Calculated properties

Within PET-OMat-S (machine-learned potential), Ba2ZrPbO6 (P4/mmm) ((110) biaxial strain, ε = +1%) is found to have an E(ε) − E(0) of 2.455 meV atom⁻¹ and a ⟨σ_∥⟩ (tension positive) of 2.453 GPa.
Within PET-OMat-S+D3(BJ) (machine-learned potential), CdZnP2S6 (C2) ((001) biaxial strain, ε = -2%) is found to have an E(ε) − E(0) of 7.318 meV atom⁻¹ and a ⟨σ_∥⟩ (tension positive) of -2.925 GPa.
Ba2SbTaO6 (P4/mmm) was studied in MACE-MPA-0 (machine-learned potential) (remark: without LO-TO splitting), where its highest phonon wavenumber at q = 0 (without LO–TO splitting) equals 654 1/cm.
Within PBEsol, IrPdNi2Si4 (Pm) is found to have a unit-cell edge length a of 5.257 Å, a cell length b of 3.401 Å, a lattice parameter c of 5.897 Å, a calculated density of 8.321 g/cc, an average nearest-neighbour interatomic distance of 2.330 Å and a conventional-cell β of 90.27 deg.
Within PET-MAD-S 1.6 (machine-learned potential), Ta5Nb (Pmmm) is found to have a min. optical phonon freq. at Γ (imag. as negative) of -64.87 1/cm.
Ba2TiPbO6 (Amm2) ((001) biaxial strain, ε_∥ = +3%, ε_⊥ = 0) was studied in TPSS, where its hole conductivity effective mass (directional harmonic mean) equals 1.307 m0.
A free-standing 2D crystal of WMoS4 was studied in PET-OMAD-S (machine-learned potential) (remark: without LO-TO splitting), where its highest phonon wavenumber at q = 0 (without LO–TO splitting) equals 450 1/cm.
ZrPCl (P3m1) ((0001) biaxial strain, ε = -2.4%) was studied in PBE+D3(BJ), where its lattice strain perpendicular to the (0001) planes equals 1.007 %.
Within PBE, Hf2Ti2CN3 (Pmm2) is found to have a density of electronic states g(E) within roughly 0.2 eV on either side of the Fermi level of 0.373 states/eV per atom.
Within BLYP, MnHI (P63/mmc) (remark: doubtful) is found to have a density of electronic states g(E) within roughly 0.2 eV on either side of the Fermi level of 0.447 states/eV per atom and a spin polarization near the Fermi level of -45.92 %.
MgAlSi (P4/nmm) was studied in WC, where its density of electronic states g(E) within roughly 0.2 eV on either side of the Fermi level equals 0.344 states/eV per atom.
Mg3ZnO4 (P3m1) was studied in PBE, where its average volume per atom equals 12.2 Å^3/atom.
Within PBE+D3(BJ), NbPtSe4 (P2/m) (P = 1 GPa) is found to have a unit-cell edge length a of 5.565 Å, a cell length b of 3.613 Å, a lattice parameter c of 6.234 Å, a calculated density of 8.002 g/cc, an average nearest-neighbour interatomic distance of 2.550 Å and an avg. NN distance at the Nb site (6 neighbors) of 2.593 Å.
Within PBE, TiReFeIr (P4mm) (remark: doubtful) is found to have a computed bandgap of 0.00 eV.
Lu2O2S (P-3m1) was studied in PBE (remark: without LO-TO splitting), where its highest phonon wavenumber at q = 0 (without LO–TO splitting) equals 480 1/cm.
Ta2NbC3 (P-3m1) was studied in PET-OMat-S (machine-learned potential), where its Hill-averaged shear modulus G_H equals 174.0 GPa, its VRH Young's modulus equals 438.5 GPa, its elastic modulus C11 equals 524.6 GPa, its elastic modulus C12 equals 176.5 GPa, its elastic modulus C13 equals 213.3 GPa and its elastic modulus C33 equals 486.8 GPa.
Within PBE, BaFe4B (Pnma) is found to have a highest spin magnetic moment among all atomic sites of 2.460 μ_B.
Within r²SCAN, Ni5AuZn6 (Pmmm) (-1% uniaxial strain along [100]) is found to have a density of electronic states g(E) within roughly 0.4 eV on either side of the Fermi level of 0.319 states/eV per atom.
Within LDA, V4CrN5 (I4/m) is found to have a magnetic moment of 0.24 μ_B/atom.
Within PBE, VCoSi (F-43m) (+1% uniaxial strain along [001]) (remark: without LO-TO splitting) is found to have a highest phonon wavenumber at q = 0 (without LO–TO splitting) of 358 1/cm.
Within PBEsol, CdMg3O4 (Cm) is found to have an average volume per atom of 12.9 Å^3/atom.
Within LDA, NiFe (Pm-3m) is found to have a density of electronic states g(E) within roughly 0.2 eV on either side of the Fermi level of 1.734 states/eV per atom, a Fermi-surface average of v_F of 2.412 10⁵ m/s, a spin polarization near the Fermi level of -79.60 % and a highest spin magnetic moment among all atomic sites of 2.694 μ_B. Experimentally, Fe0.5Ni0.5 (alloy, Fm-3m) has an ordered moment of 2.54 μB (single crystal, for Fe, 300 K, disordered, neutron scattering).
Rb2KCrO3 (P21/c) was studied in PBE+U, where its unit-cell edge length a equals 6.972 Å, its cell length b equals 11.76 Å, its lattice parameter c equals 7.147 Å and its conventional-cell β equals 99.20 deg.
3C-SiC (uniaxial strain ε = +2% along [001]) was studied in r²SCAN, where its E(ε) − E(0) equals 4.519 meV atom⁻¹ and its axial stress under uniaxial loading (tensile positive) equals 7.181 GPa.
Within r²SCAN, CaO is found to have a melting temperature of 3007 K. As measured, it has a melting point of 2850 °C, or 3123 K.
GaAl5P3As3 (P3m1) ((0001) biaxial strain, ε = -2%) was studied in r²SCAN, where its hole conductivity effective mass (directional harmonic mean) equals 0.332 m0, its E(ε) − E(0) equals 10.46 meV atom⁻¹ and its ⟨σ_∥⟩ (tension positive) equals -3.979 GPa.
NaMgGa8 (C2/m) was studied in PET-MAD-S 1.6 (machine-learned potential), where its min. optical phonon freq. at Γ (imag. as negative) equals 34.44 1/cm.
GaP (R-3m) was studied in r²SCAN, where its Hill-averaged shear modulus G_H equals 55.49 GPa, its VRH Young's modulus equals 135.9 GPa, its ΔE relative to Pa-3 equals -32.96 meV atom⁻¹, its ν_H equals 0.224 and its empirical Vickers hardness estimate equals 8.379 GPa. As measured, GaP (F-43m) has a shear modulus of 55.3 GPa (isotropic average of measured elastic constants), a Young's modulus of 140 GPa, a Poisson's ratio of 0.31 (single crystal) and a Knoop hardness of 9.45 GPa (25 g load, varies by ±1550 MPa with indenter orientation).
Within WC, WO3 (P4/nmm) (-0.8% biaxial strain in the (001) plane) is found to have an average volume per atom of 13.9 Å^3/atom. Experiment gives unstrained WO3 (P4/nmm) a volume of 13.83 Å³/atom (diffraction).
Within r²SCAN, AuGaTe2 (R-3m) is found to have a density of electronic states g(E) within roughly 0.2 eV on either side of the Fermi level of 0.504 states/eV per atom and a Fermi-surface average of v_F of 8.248 10⁵ m/s.
YSc2N3 (P-3m1) (uniaxial strain ε = -1.6% along [1-100]) was studied in PBEsol, where its computed bandgap equals 0.00 eV.
Within MS2, GaAlAs2 (P3m1) (P = 1.5 GPa) is found to have a computed E_g^dir of 1.360 eV.